{"formula": "rock-salt GaTe", "sg": "#225", "case": "ε_[111] = -3%, uniaxial", "xc": "HISS+SOC", "density of states N(E) averaged over approximately EF ± 0.2 eV [states/eV per atom]": 0.378, "average electron speed at the Fermi level [10⁵ m/s]": 11.56, "strain-induced change in total energy [meV per atom]": -1.025, "uniaxial stress (tension positive) [GPa]": -0.042}
{"formula": "Sr3Cr2O6", "sg": "I4/mmm", "xc": "BEEF-vdW", "net magnetic moment μ [μB/atom]": 0.55}
{"formula": "Cs2SrSn2Se2S2", "sg": "#12", "xc": "LDA", "mean atomic volume [A^3/atom]": 30.9}
{"formula": "BaVF6", "sg": "#166", "xc": "PBEsol", "mean atomic volume [A^3/atom]": 13.9}
{"formula": "BaSr3Ni4Si4", "sg": "#107", "case": "pressurized to 1 GPa", "xc": "HSEsol+SOC", "theoretical band gap [eV]": 0.00}
{"formula": "NaBiS2", "sg": "#6", "xc": "HSE06", "theoretical band gap [eV]": 0.67, "expt.": "NaBiS2 (alloy, Fm-3m): band gap = 1.4 eV (nanostructure, optical absorption)"}
{"formula": "SiGe", "sg": "Fmmm", "xc": "Tersoff (force field)", "remark": "doubtful: it relaxed to a cell whose proportions differ from the given one's by over 8%", "lowest zone-center optical phonon frequency (negative if imaginary) [1/cm]": 200.1}
{"formula": "MoPt2-type VPt2", "sg": "Immm", "case": "-0.75% biaxial strain in the (010) plane", "xc": "PBEsol", "remark": "without LO-TO splitting", "maximum zone-center phonon frequency (no LO-TO splitting) [1/cm]": 235}
{"formula": "C38-type MnAlGe", "xc": "HSE12", "remark": "doubtful", "mean atomic volume [A^3/atom]": 16.9, "expt.": "volume = 15.15 Å³/atom (diffraction)"}
{"formula": "LaCa", "sg": "R-3m", "xc": "MACE-MPA-0 (machine-learned potential)", "E_form [eV/atom]": 0.06}
{"formula": "V6WGe", "sg": "#200", "xc": "PBEsol", "lowest zone-center optical phonon frequency (negative if imaginary) [1/cm]": 124.6, "EPC constant λ": 0.508, "conduction-electron mean free path at room temperature [nm]": 2.212}
{"formula": "In3AlP2As2", "sg": "#38", "xc": "HSE06", "maximum first-shell P–neighbour separation r_max [Å]": 2.591}
{"formula": "HfNbTi2N2", "sg": "#6", "xc": "PBEsol", "density of states N(E) averaged over approximately EF ± 0.2 eV [states/eV per atom]": 0.455, "arithmetic mean of the Voigt and Reuss shear moduli [GPa]": 115.2, "VRH Young's modulus [GPa]": 293.7, "isotropically averaged Drude plasma energy [eV]": 3.276, "bulk resistivity × MFP, directional mean [10⁻¹⁶ Ω m²]": 16.29, "Hill-averaged Poisson ratio": 0.275}
{"formula": "Nb6Mo", "sg": "#12", "xc": "r2SCAN+rVV10", "theoretical band gap [eV]": 0.00}
{"formula": "Na6O2S", "sg": "#162", "xc": "PBEsol", "stiffness matrix element C44 [GPa]": 18.93, "Γ-point frequency of the computational cell's topmost phonon branch [1/cm]": 384.1, "Hill-averaged Poisson ratio": 0.278, "vL (polycrystal) [km/s]": 5.108, "speed of sound (shear waves, polycrystal) [km/s]": 2.833, "Debye temperature (elastic) [K]": 345.0}
{"formula": "Sr2RuAlO6", "sg": "#225", "case": "(001) in-plane biaxial strain of +1%", "xc": "r2SCAN", "remark": "not the ground state", "lowest zone-center optical phonon frequency (negative if imaginary) [1/cm]": -43.65}